Simulation summary

According to MACE-MPA-0 (machine-learned potential), a neutral Ge-on-Si antisite (next to 1 Ge and 3 Sn) in Sn2Ge3Si3 [Pm] (32-atom cell, from the pure elements) has a formation energy E_f of -0.15 eV. At the PBEsol level, the (100) BiAuTe₄ surface [P2/m] (11.7 Å slab) shows a density of states within about 0.2 eV of the Fermi energy of 0.478 states/eV per atom. At the r2SCAN level, a Zn-on-Hg substitution in HgPt₃ [Pm3̄m] (on 1 of 8 sublattice sites) shows a density of states within about 0.4 eV of the Fermi energy of 0.832 states/eV per atom. At the HSE06 level, Sb₂STe₂ [R3m] (remark: doubtful: the k-points may have missed a band edge, or a crossing of bands) shows a theoretical band-gap energy of 0.67 eV. At the SevenNet-l3i5 (machine-learned potential) level, a neutral native Sb interstitial in Sb₂Te₃ (antimony telluride) [Pnma] (in the antimony-rich limit, using a cell of 40 atoms) (remark: doubtful: it includes the strain energy of another functional's geometry) shows a formation energy E_f of 1.57 eV. At the r2SCAN level, the (110) facet of LiGaO₂ (lithium gallate) [P4/mmm] (4.2 Å slab) shows an electron affinity χ of 4.33 eV. At the PBE level, the (010) ordered Cs₀.₅Rb₀.₅AuSe surface [Amm2] (7.2 Å slab) shows a surface formation energy of 0.13 J/m^2. At the PBEsol level, the (110) CoMnTaSc surface [P4mm] (4.3 Å slab) (remark: doubtful) shows a density of states within about 0.2 eV of the Fermi energy of 1.177 states/eV per atom. At the PBEsol level, the (110) facet of Cu (copper) (5.1 Å slab) shows a density of states within about 0.2 eV of the Fermi energy of 0.361 states/eV per atom. At the PBE+D3(BJ) level, a two-dimensional (2D) nanosheet of WCu₂P₂Cl₂ [Fmm2] (number of layers: 2) (remark: doubtful: the gap is so narrow that the bands may be crossed or inverted) shows a theoretical band-gap energy of 0.03 eV. According to PBE, Ba2ZrTiO6 [P4/mmm] (remark: doubtful: it includes the strain energy of another functional's geometry) has a formation energy per atom of -3.16 eV/atom. According to PBE+D3(BJ), a two-dimensional (2D) nanosheet of Zn₂AsBr [R3m] (layer number N = 1) has a ⟨dNN⟩ of 2.446 Å, a z_max − z_min of the atomic positions of 3.604 Å and an a-axis lattice constant of 4.117 Å. According to PBE, a neutral Hf antisite on the In site in hafnium indium carbide MAX phase (32-atom supercell, referenced to the pure elements) has a formation energy E_f of 1.54 eV. According to PBE, Ca₂N (dicalcium nitride) [R3̄m] has a density of states within about 0.2 eV of the Fermi energy of 0.307 states/eV per atom and an avg. Fermi velocity vF of 4.543 10⁵ m/s. At the PBEsol level, ZnSiCS [R3m] shows an a-axis lattice constant of 3.300 Å, a length of lattice vector c of 17.64 Å, a ρ of 4.119 g/cm³, a ⟨dNN⟩ of 2.034 Å and a smallest interatomic separation of 1.957 Å. At the PBE level, cubic niobium-tin (remark: doubtful) shows a density of states within about 0.4 eV of the Fermi energy of 1.079 states/eV per atom. According to PBE, the (101̄0) δ′-niobium nitride surface [P6₃/mmc] (5.2 Å slab) has a surface formation energy of 2.14 J/m^2. At the MACE-MPA-0 (machine-learned potential) level, an O-on-C substitution (next to 6 Ta) in NbTaCN [P3m1] (on 1 of 8 sublattice sites) shows a ΔE_sub of -1.87 eV. At the PET-OMat-S+D3(BJ) (machine-learned potential) level, Al₂InAs₂Sb [Cm] shows a volume per atom of 26.4 A^3/atom. At the PBE level, the (101) surface of LaMn2Ge2 [I4/mmm] (11.4 Å film) shows a ⟨dNN⟩ of 2.562 Å, a separation of the film's two opposite outermost atomic planes of 10.44 Å and a smallest interatomic separation of 2.402 Å. According to PBE, the (112̄0) AlB₂P₃ surface [P3m1] (8.5 Å slab) has an ionization energy of 5.17 eV. At the PBEsol level, Cu₅Co [R3̄m] shows a density of states within about 0.4 eV of the Fermi energy of 0.812 states/eV per atom, a spin polarisation near the Fermi level of -56.82 % and a max. atomic spin moment ms of 1.424 μ_B. At the optB88-vdW level, the (101̄0) epsilon-tantalum nitride surface [P6̄2m] (6.0 Å slab) shows a density of states within about 0.2 eV of the Fermi energy of 0.505 states/eV per atom. According to PBE, Hf3TiN4 [Cmmm] has an a-axis lattice constant of 6.320 Å, a cell parameter along the b axis of 8.954 Å and a length of lattice vector c of 3.173 Å. At the r2SCAN level, Ru substituting for Ir (site 2 of 2) in PaIr3 [P4/mmm] (under +2.4% of biaxial strain in the (001) plane, 1 in 24) shows a ΔE_sub of 0.54 eV. According to HSE06, Al₄PbBaTe₈ [P422] has a theoretical largest energy gap near the Fermi level of 2.290 eV and a theoretical HOMO-LUMO gap of 2.290 eV. At the r2SCAN level, SnPbGe2 [Pmm2] shows a density of states within about 0.4 eV of the Fermi energy of 0.168 states/eV per atom. At the r²SCAN+D3(BJ) level, Zr2SnPtS8 [C2/m] shows a volume per atom of 21.9 A^3/atom. At the WC level, an In-on-Ge substitution (site 6 of 8) in Ge₂Si [P3m1] (doped with 12.5% indium) shows a theoretical HOMO-LUMO gap of 0.000 eV. At the rSCAN level, a sheet of GeC [P-6m2] (1 layer) shows an ionization energy of 5.07 eV. Measurements on GeSe (orthorhombic (GeS-type, Pnma)) find an ionisation energy of 5.47 eV (photoemission). According to LDA, a two-dimensional (2D) nanosheet of alpha-germanium selenide (number of layers: 4) has an ionization energy of 4.76 eV. According to PBE, ordered GeS₀.₅Te₀.₅ [Cm] has a volume per atom of 24.6 A^3/atom.